KB5O7(OH)2 (P21/c): calculated and measured properties

Volume
- calculated, r2SCAN: 10.95 Å³/atom
- calculated, r2SCAN+rVV10: 10.2 Å³/atom
- lab: 10.90 Å³/atom (100 K, diffraction)